[HSE06] PbSr₃O₄ (Pm-3m): theoretical minimum direct energy gap = 2.171 eV, mh* (harmonic average over directions) = 0.175 m0
[PBEsol] ZrBaP₂O₈ (P-3m1): min. optical phonon freq. at Γ (imag. as negative) = -45.47 cm-1
[LDA] ordered Ge₀.₅Sn₀.₅S₀.₅Se₀.₅ (Cm): G_VRH = 23.28 GPa, polycrystalline Young's modulus (Hill) = 58.33 GPa, VRH Poisson's ratio = 0.253, longitudinal sound speed in the polycrystalline material = 3.544 km s⁻¹, shear sound speed (polycrystalline) = 2.038 km s⁻¹
[TPSSh] KLu2FeO6 (R-3): magnetic moment per atom = 0.30 Bohr magnetons per atom
[PBEsol] Pt₃BaP (P4mm): D_calc = 13.28 g/cm^3, average nearest-neighbor distance ⟨dNN⟩ = 2.489 Å, unit-cell parameter a = 4.177 Å, unit-cell parameter c = 5.400 Å, average Ba-site bond length (16 nearest neighbors) = 3.304 Å
[r²SCAN] MgZn2S3 (P3m1), +1% biaxial strain in the (0001) plane: V/N = 20.8 Å³ per atom
[PET-OMat-S (machine-learned potential)] CrB-type NbB (Cmcm), +4.5% biaxial strain in the (010) plane: V/N = 12.4 Å³ per atom; vs observed: unstrained NbB (Cmcm): volume = 11.39 Å³/atom (diffraction)
[HSE06] Co₂SbAsSe₂ (P2₁): V/N = 16.7 Å³ per atom